Formula	Space group	Method	Calculated bandgap [eV]	experiment
PbHgO	P4/nmm	r2SCAN+rVV10	0.00	-
K3SnGe2Br9	P-3m1	HSE06	0.74	-
RbMn3FeO8	Cm	HSE06	2.67	-
C12H26N8O10Pt	P-1	HSE06	4.20	-
Y4IrCu3	Pmm2	r²SCAN	0.00	-
AlTeS3	P2_1/c	HSE06	0.76	-
Li3CeSe3	R-3	r²SCAN	1.10	-
LaMgGa2Al	I-4m2	r²SCAN	0.00	-
Na5PuS5	C2/m	HSE06	1.33	-
Rb2NpI2Br4	C2/m	HSE06	2.77	-
NiPtF6	Fm-3m	HSE06	3.82	-
Ca2CuZn2P3	P6_3/mmc	HSE06	0.88	-
Cd2GeCl6	P-31m	HSE06	4.00	-
Fr2GeS3	C2/m	HSE06	3.49	-
CaAl2S4 (calcium thioaluminate)	Pnma	HSE06	3.89	CaAl2S4 (Fddd): band gap 4.63 eV (single crystal, 300 K, optical energy gap)
La2TaS6	P2_1/c	HSE06	0.00	-
K3Na2TlBr6	C2/m	HSE06	4.58	-
CsTi2Cl7	P2/c	HSE06	2.86	-
Ag2SiAs2	I-42d	HSE06	0.56	-
Cs2U2Te5	Cmce	r2SCAN+rVV10	0.00	-
Ac2GeI2	P-3m1	HSE06	0.82	-
LaAuS2	Pc	HSE06	2.57	-
SrC6	P63/mmc	r²SCAN	0.00	band gap 0 eV (a metal, no gap)
Na2RaSnS4	I-42m	HSE06	3.52	-